compound & space group & system & functional & remark & result & experiment \\
\hline
Pb3HgTe4 & C2/m & - & LAK & doubtful: it includes the strain energy of another functional's geometry & enthalpy of formation -0.3 eV/atom & - \\
YZnSbO & R-3m & - & MACE-MPA-0 (machine-learned potential) & - & modulus of rigidity (Hill average) 23.33 GPa; VRH Young's modulus 62.38 GPa; elastic stiffness c11 88.37 GPa; elastic stiffness c12 48.22 GPa; elastic stiffness c13 51.20 GPa; elastic stiffness c33 96.14 GPa & - \\
Ni3PdCd8 & Pm-3m & - & MACE-MPA-0 (machine-learned potential) & - & v_L (polycrystal) 3.276 km s⁻¹; isotropic aggregate V_S 1.433 km s⁻¹; Debye temperature (elastic) 175.6 K & - \\
ScPt & Cmcm & - & r2SCAN & - & density ρ 10.73 g cm⁻³; mean nearest-neighbor separation 2.694 angstrom; a 3.405 angstrom; lattice parameter b 9.913 angstrom; c-axis length 4.404 angstrom; average nearest-neighbor distance at the 7-coordinate Sc site 2.809 angstrom & - \\
NaDyS2 & R-3m & +2% biaxial strain in the (11-20) plane & r2SCAN & - & atomic volume 23 Å3/atom & - \\
TiIrZnAl & F-43m & - & PBEsol & doubtful & mean high-frequency relative permittivity 27.55; polarization-averaged long-wavelength refractive index 5.248 & - \\
Al3N2As & I-4m2 & - & HSE06 & doubtful & calculated band gap 0.2 eV & - \\
GaAlN2 & P4/nmm & (001) plane strained biaxially by +0.8% & r2SCAN & - & E_strained − E_unstrained 1.438 meV/atom; mean in-plane normal stress in the tension-positive convention 3.399 GPa & - \\
Ti4InAl & P-6m2 & - & PBEsol & - & softest optical mode frequency at q = 0 (negative if unstable) 71.48 cm^-1 & - \\
KInSe & Cmcm & - & PET-OMat-S (machine-learned potential) & without LO-TO splitting & highest Γ-point phonon frequency 153 cm^-1 & - \\
ZnPb2Br5Cl & Cm & - & PBEsol & - & CBM effective mass 0.50 m_e & - \\
Na2MgSnSe4 & I-4 & - & r2SCAN & - & hole effective mass m_h* harmonically averaged over directions 0.650 m_e & - \\
Ti4NiAg & P4/mmm & - & PET-OMat-S (machine-learned potential) & - & elastic stiffness c44 74.23 GPa; Poisson's ratio (Hill) 0.300; v_L (polycrystal) 5.607 km s⁻¹; isotropic aggregate V_S 2.999 km s⁻¹; Debye temperature (elastic) 395.7 K & - \\
TaNbMo2P4 & Amm2 & - & BEEF-vdW & - & enthalpy of formation -0.8 eV/atom & - \\
Ga4P3Sb & Amm2 & - & r2SCAN & - & softest optical mode frequency at q = 0 (negative if unstable) 53.35 cm^-1; mean phonon thermal conductivity κ_ph at a temperature of 300 K 28.15 W/m·K; κ_l,avg (300 K, no isotope scattering) 29.16 W/m·K & - \\
In4PAs3 & P3m1 & - & GFN1-xTB (tight binding) & - & modulus of rigidity (Hill average) 16.33 GPa; VRH Young's modulus 44.67 GPa; elastic stiffness c11 78.81 GPa; elastic stiffness c12 47.18 GPa; elastic stiffness c13 38.81 GPa; elastic stiffness c33 100.3 GPa & - \\
MoAu & P21/m & - & PET-OMAD-S (machine-learned potential) & - & softest optical mode frequency at q = 0 (negative if unstable) 72.34 cm^-1 & - \\
KNaYScSe4 & P2/m & - & r2SCAN+D3(BJ) & - & hole effective mass m_h* harmonically averaged over directions 0.432 m_e & - \\
Sc3Au2Zn3 & P-62m & - & r2SCAN+SOC & - & average DOS within approximately ±0.2 eV of the Fermi level 0.730 states/eV per atom & - \\
Sr4Li3AgAs4 & Imm2 & - & PBEsol & - & calculated band gap 0.7 eV & - \\
YNiB2 & Amm2 & ε_[100] = +2.25%, uniaxial & HSE06 & - & softest optical mode frequency at q = 0 (negative if unstable) 138.6 cm^-1 & - \\
Cd2AsI & I-42d & at 2 GPa & SevenNet-0 (machine-learned potential) & - & atomic volume 33 Å3/atom & - \\
Pt2PdGa & Fmmm & - & r2SCAN & - & average DOS within approximately ±0.2 eV of the Fermi level 0.558 states/eV per atom & - \\
Mg2CuSi2 & P4/mbm & - & mBEEF & - & enthalpy of formation 0.0 eV/atom & - \\
CClN & Pmmn & at 3 GPa & r2SCAN+D3(BJ) & - & atomic volume 16 Å3/atom & CClN (Pmmn) at ambient pressure: volume = 21.63 Å³/atom (diffraction) \\
beryllium telluride (BeTe) & P42/mnm & - & r2SCAN & - & density ρ 4.760 g cm⁻³; mean nearest-neighbor separation 2.430 angstrom; a 6.888 angstrom; c-axis length 4.018 angstrom; shortest interatomic distance involving Be 2.430 angstrom & BeTe (zincblende, F-43m): density = 5.09 g/cm³ (calculated density) \\
LaCuO3 & R-3c & -1% biaxial strain in the (10-10) plane & HSE06 & doubtful & calculated minimum direct band gap 0.556 eV & - \\
Ga6AlN7 & I-4m2 & - & PBEsol & - & static relative permittivity 10 & - \\
HfIrCu & Cmcm & - & r2SCAN & - & a 4.191 angstrom; lattice parameter b 9.095 angstrom; c-axis length 5.057 angstrom; density ρ 14.96 g cm⁻³; mean nearest-neighbor separation 2.614 angstrom; minimum first-shell coordination distance d_min of Hf 2.705 angstrom & - \\
GaAl4N5 & Immm & +1.5% uniaxial strain along [010] & r2SCAN & - & a 2.869 angstrom; lattice parameter b 4.136 angstrom; c-axis length 14.36 angstrom; density ρ 4.829 g cm⁻³; mean nearest-neighbor separation 2.017 angstrom; minimum first-shell coordination distance d_min of Ga 2.068 angstrom & - \\
ScGe2 & Cmcm & -1% biaxial strain in the (001) plane & LDA (VWN) & - & average DOS within approximately ±0.2 eV of the Fermi level 0.403 states/eV per atom & - \\
SnGe4 & R3m & - & r2SCAN & metallic, and in good metals electrons carry most of the heat; the lattice part leaves out scattering by electrons, so may be too high & softest optical mode frequency at q = 0 (negative if unstable) 39.65 cm^-1; mean phonon thermal conductivity κ_ph at a temperature of 300 K 24.33 W/m·K; in-plane (⊥ c) lattice thermal conductivity at 300 K 27.44 W/m·K; lattice thermal conductivity in the c direction at 300 K 18.11 W/m·K; κ_l,avg (300 K, no isotope scattering) 26.88 W/m·K & - \\